Sc2InYN4 (R-3m) by PET-OMAD-S (machine-learned potential) → VRH shear modulus G 113.7 GPa, Young's modulus (Voigt–Reuss–Hill average) 280.9 GPa, elastic constant C11 345.4 GPa, elastic constant C12 102.0 GPa, elastic constant C13 87.87 GPa, elastic constant C33 348.0 GPa
In5N2PAs2 (R3m), +2.4% biaxial strain parallel to (0001), zero out-of-plane strain by DFT (PBEsol) → DOS near EF (about ±0.2 eV) 0.092 states/eV per atom, energy relative to the unstrained structure 12.18 meV atom⁻¹, average in-plane stress (σxx + σyy)/2 (tensile > 0) 3.456 GPa
MgZn3O4 (Cmmm) by rigid-ion Morse (force field) → atomic volume 9.2 Å³/atom
Ba2SrNAs (P4/mmm) by hybrid DFT (HSE06) → electron effective mass m* 0.18 mₑ
Y2PdGa (Amm2) by OFR2 → formation energy -0.77 eV atom⁻¹
Au8MnCu3 (C2/m) by hybrid DFT (HSE06) → net spin moment 0.40 μB/atom
Nb2WB6 (R-3m) by hybrid DFT (HSE06) → elastic constant C33 384.1 GPa, elastic constant C44 207.4 GPa, νH 0.247, aggregate compressional wave velocity VP 7.963 km/s, vt (polycrystal) 4.616 km/s, Debye temperature from elastic wave velocities 734.2 K
BeZnPbSiAs4 (I-4) by MACE-MPA-0 (machine-learned potential) → elastic constant C44 29.19 GPa, νH 0.334, aggregate compressional wave velocity VP 4.177 km/s, vt (polycrystal) 2.088 km/s, Debye temperature from elastic wave velocities 244.9 K
SnCdSe2 (P-4m2) by DFT (r2SCAN) → atomic volume 32.9 Å³/atom
TiWC (Cm) by PET-OMAD-S (machine-learned potential) → atomic volume 12.4 Å³/atom
Ga2PAs (P3m1), +1.12% shear strain between [11-20] and [1-100] by PBE0-1/3 → calculated Eg (direct) 2.722 eV; vs measured: GaP0.5As0.5 (alloy, F-43m): smallest direct gap = 2.04 eV (polycrystal, 1e+17 carriers per cm³, 300 K, electroreflectance)
KInCl4 (I-4) by RPA@r²SCAN → formation energy -1.61 eV atom⁻¹
KIF2 (P63/mmc), +1.5% biaxial strain in the (10-10) plane by DFT (r2SCAN) → atomic volume 26.2 Å³/atom
LiScAuAl (F-43m), keeping the LiScAuGa lattice by GW (G₀W₀@r²SCAN) → calculated energy band gap 0.68 eV
KNa2TlBrCl3 (Pm) by SevenNet-0 (machine-learned potential) → softest optical mode frequency at q = 0 (negative if unstable) 43.52 cm^-1
Ca4ClF7 (Pm) by hybrid DFT (HSE06) → calculated energy band gap 7.51 eV
Pt3In (P63/mmc) by HISS → calculated energy band gap 0.00 eV; vs measured: Pt3In (Cu3Au type, Pm-3m): band gap = 0 eV (a metal, no gap)
ScAgZn2 (Fm-3m) by rSCAN → formation energy -0.29 eV atom⁻¹
Sc2SnSe4 (Fd-3m) by DFT (PBEsol) → softest optical mode frequency at q = 0 (negative if unstable) 56.94 cm^-1, birefringence (ne − no) 0.000
Mg4YSc3Ir2 (Amm2), -2.25% biaxial strain in the (010) plane by DFT (r2SCAN) (remark: without LO-TO splitting) → highest-frequency Γ mode without LO–TO splitting 272 cm^-1
BeCdZnTe2Se (C2) by DFT (PBEsol) (remark: doubtful) → average electronic part of the relative permittivity 8.203, orientationally averaged refractive index in the long-wavelength limit 2.864
CsErS2 (R-3m) by r²SCAN50 → maximum site-projected spin moment 3.017 μB
α-iron disilicide, under uniaxial strain of +1% in the [001] direction by rVV10 → atomic volume 12.8 Å³/atom; vs measured: unstrained FeSi2 (P4/mmm): volume = 12.47 Å³/atom (diffraction)
CaSnSeO6 (P312) by v2-sregTM → electron effective mass m* 0.45 mₑ